First-principles data

1. Cl6PuTl2 (P-3m1, no. 164): PBEsol+SOC magnetic moment 0.41 μB per atom
2. MnNi5Zn6 (Immm, no. 71): BLYP magnetic moment 0.27 μB per atom
3. Pt2Se6V (P-3m1, no. 164), lattice parameters set to VPt2S6 values: DFT (LDA) magnetic moment 0.12 μB per atom
4. inverse Heusler Mn2CoGe (F-43m): WC magnetic moment 0.75 μB per atom [observed: saturation moment per atom = 0.7475 μB (polycrystal, 5 K, SQUID)]
5. As2Fe3O8 (P-1, no. 2): DFT (r2SCAN) magnetic moment 0.92 μB per atom
6. CoFePd6 (P4/mmm, no. 123), biaxially strained by -2.25% in the (001) plane, cell otherwise fixed: rVV10 magnetic moment 0.89 μB per atom
7. MnCo3Al2 (P4/mmm): OFR2 magnetic moment 0.71 μB per atom
8. NiO6Pb2Pt (R3, no. 146): hybrid DFT (HSE06) magnetic moment 0.20 μB per atom
9. Cu4Ni3Rh (I4/mmm, no. 139), at 15 GPa: DFT (r2SCAN) magnetic moment 0.23 μB per atom
10. F6InV (Fm-3m, no. 225), lattice parameters set to LuVF6 values: DFT (r2SCAN) magnetic moment 0.25 μB per atom
11. FeNiPt2 (P4/mmm, no. 123), biaxially strained by +1.5% in the (001) plane, cell otherwise fixed: DFT-PBEsol magnetic moment 1.19 μB per atom
12. Fe5Si7 (I4mm, no. 107), (001) plane strained biaxially by -3%: AM05 magnetic moment 0.17 μB per atom
13. Ce3NZn (P4/mmm, no. 123), lattice parameters set to La3ZnN values: DFT-PBEsol magnetic moment 0.17 μB per atom
14. Hg3MnSe4 (P-43m, no. 215), (111) plane strained biaxially by +0.5%: DFT-PBEsol magnetic moment 0.62 μB per atom
15. Co2Ru3Si5 (R-3m, no. 166): DFT (r2SCAN) magnetic moment 0.21 μB per atom
16. Fe5In (P-3m1, no. 164): DFT-PBEsol magnetic moment 1.91 μB per atom
17. CoGeMn (P-62m, no. 189): PBEsol+SOC magnetic moment 1.27 μB per atom [observed: CoGeMn (TiNiSi type, Pnma): saturation moment per atom = 1.38 μB]
18. Ge2Ni2Np (P4/mmm, no. 123), uniaxial [001] strain of +1.5%, laterally clamped: hybrid DFT (HSE06) magnetic moment 0.00 μB per atom
19. CoFe6NiPt2 (P4mm, no. 99), at 2.5 GPa: DFT (r2SCAN) magnetic moment 2.10 μB per atom
20. RbCaVI2Cl4 (C2), spins alternating (001) planes: DFT (r2SCAN) magnetic moment 0.00 μB per atom
21. Ba2CuO6W (I4/mmm, no. 139): BEEF-vdW magnetic moment 0.10 μB per atom
22. Sn3U (P4/mmm, no. 123), (110) plane strained biaxially by +4.5%: PBEsol+SOC magnetic moment 0.00 μB per atom
23. MnZn (P4/mmm, no. 123): WC magnetic moment 1.56 μB per atom
24. PrAuAl3 (I4mm): TM magnetic moment 0.44 μB per atom